{"compound": "In6AlAs7", "space_group": "R3m", "method": "PBEsol", "K0 [GPa]": 57}
{"compound": "Sc2SiO5", "space_group": "Cmc2_1", "method": "r2SCAN+rVV10", "mean atomic volume [A^3/atom]": 11.3}
{"compound": "Y2Se3", "space_group": "Fddd", "method": "PBEsol", "mean atomic volume [A^3/atom]": 27.9}
{"compound": "TaMo2WN4", "space_group": "Amm2", "method": "PBEsol", "mean atomic volume [A^3/atom]": 10.1}
{"compound": "Hg2Zn2S3Te", "space_group": "P3m1", "method": "r2SCAN+SOC", "remark": "doubtful: it includes the strain energy of another functional's geometry", "formation energy per atom [eV/atom]": -0.48}
{"compound": "La3CoAl3Si2", "space_group": "P-62m", "method": "PBEsol+DMFT", "computed energy band gap [eV]": 0.00}
{"compound": "SnGeSi2O8", "space_group": "P2/m", "method": "PBEsol", "formation energy per atom [eV/atom]": -2.17}
{"compound": "YbCu2Si2", "space_group": "I4/mmm", "method": "r2SCAN+rVV10", "computed energy band gap [eV]": 0.00, "measured": "band gap 0 eV (ThCr2Si2 type, a metal, no gap)"}
{"compound": "Ge5Si3", "space_group": "Pm", "system": "+3.6% biaxial strain in the (001) plane", "method": "r2SCAN+rVV10", "remark": "doubtful: the gap is so narrow that the bands may be crossed or inverted", "computed energy band gap [eV]": 0.02}
{"compound": "MgBi2HfO6", "space_group": "R3", "system": "+4.5% shear strain between [11-20] and [0001]", "method": "SevenNet-0 (machine-learned potential)", "lowest ω_opt(Γ) (< 0 if imaginary) [1/cm]": 68.57}
{"compound": "TiCu4Al", "space_group": "Cmmm", "method": "HSEsol", "remark": "without LO-TO splitting", "top zone-centre optical mode [1/cm]": 318}
{"compound": "Ti2IrAl5", "space_group": "C222", "method": "rev-vdW-DF2", "D(E) averaged from about 0.2 eV below to about 0.2 eV above EF [states/eV per atom]": 0.514}
{"compound": "body-centered tetragonal In", "system": "+0.8% uniaxial strain along [110]", "method": "r2SCAN", "average transverse strain [%]": -0.240}
{"compound": "Mg2BrI3", "space_group": "Pm", "system": "-3% uniaxial strain along [010]", "method": "HSE06+D3", "a [Å]": 7.013, "length of lattice vector b [Å]": 3.962, "length of lattice vector c [Å]": 7.104, "calculated density [g/cm^3]": 4.285, "⟨dNN⟩ [Å]": 2.791, "minimum distance from Mg to its nearest neighbors [Å]": 2.695}
{"compound": "TiS3", "space_group": "Cmcm", "system": "+1.5% biaxial strain in the (010) plane", "method": "GFN1-xTB (tight binding)", "remark": "doubtful: it relaxed to a cell whose proportions differ from the given one's by over 8%", "strain energy [meV atom⁻¹]": 3.625, "⟨σ∥⟩ (tension positive) [GPa]": 2.323}
{"compound": "Cs2SiS3", "space_group": "C2/m", "system": "-2.25% uniaxial strain along [010]", "method": "PET-OMAD-S (machine-learned potential)", "mean atomic volume [A^3/atom]": 31.9}
{"compound": "IrPdCuAl", "space_group": "F-43m", "method": "SOGGA11", "mean atomic volume [A^3/atom]": 13.8}
{"compound": "Ti3RuPd4", "space_group": "P4/mmm", "method": "MACE-MPA-0 (machine-learned potential)", "lowest ω_opt(Γ) (< 0 if imaginary) [1/cm]": 62.53}
{"compound": "MgTaRuIr", "space_group": "F-43m", "method": "r2SCAN", "remark": "doubtful: the gap is so narrow that the bands may be crossed or inverted", "computed smallest valence-to-conduction band gap at the same k-point [eV]": 0.112}
{"compound": "Al4N2PAs", "space_group": "I-42m", "method": "PBEsol", "mean atomic volume [A^3/atom]": 15.2}
{"compound": "Zn3Cd2S2Te3", "space_group": "Cm", "method": "PBEsol", "VRH shear modulus G [GPa]": 21.56, "VRH-averaged elastic modulus E [GPa]": 57.03, "highest Gamma-point phonon wavenumber of the calculated cell [1/cm]": 298.2, "ΔH_mix relative to Cd5S2Te3 (Imm2) and Zn5S2Te3 (Imm2) [meV atom⁻¹]": 3.958, "isotropic Poisson ratio (VRH)": 0.323, "longitudinal sound velocity vl (polycrystalline) [km s⁻¹]": 3.882}
{"compound": "Mo2N", "space_group": "Pmmn", "method": "PBEsol", "mean atomic volume [A^3/atom]": 11.7, "measured": "Mo2N (I41/amd): volume 11.76 Å³/atom (diffraction)"}
{"compound": "Co2PtPd", "space_group": "P4/mmm", "method": "r2SCAN+SOC", "D(E) averaged from about 0.2 eV below to about 0.2 eV above EF [states/eV per atom]": 0.772, "maximum site-projected spin moment [μ_B]": 2.186, "largest single-atom μ_orb (magnitude) [μ_B]": 0.111}
{"compound": "Bi4SeS3Te2", "space_group": "Pm", "method": "r2SCAN+D3(BJ)", "formation energy per atom [eV/atom]": -0.35}
{"compound": "ZrVCr4", "space_group": "F-43m", "method": "PBEsol", "K0 [GPa]": 217}
{"compound": "WTiMo2Te8", "space_group": "Pmm2", "method": "r2SCAN+rVV10", "remark": "doubtful: the cell's symmetry or starting geometry may have kept it from a lower structure; without LO-TO splitting", "top zone-centre optical mode [1/cm]": 287}
{"compound": "SrLaPSe", "space_group": "R3m", "system": "+1.6% biaxial strain in the (0001) plane, other dimensions held", "method": "MS2", "computed smallest valence-to-conduction band gap at the same k-point [eV]": 1.581}
{"compound": "BaPt2As", "space_group": "I-42d", "method": "HISS", "computed energy band gap [eV]": 0.00}
{"compound": "WO2Cl2", "space_group": "Pmc2_1", "system": "-1% biaxial strain in the (100) plane", "method": "r2SCAN+rVV10", "lowest ω_opt(Γ) (< 0 if imaginary) [1/cm]": 49.40}
{"compound": "TiAl3-type Pd3In", "system": "+2.25% uniaxial strain along [110], other dimensions held", "method": "PBEsol", "lowest ω_opt(Γ) (< 0 if imaginary) [1/cm]": 130.5}
{"compound": "PdCoO2 delafossite", "system": "+0.75% uniaxial strain along [1-100]", "method": "r2SCAN", "lowest ω_opt(Γ) (< 0 if imaginary) [1/cm]": 162.0}
{"compound": "AuIn3P2Te2", "space_group": "P-4m2", "method": "GAM", "formation energy per atom [eV/atom]": -0.10}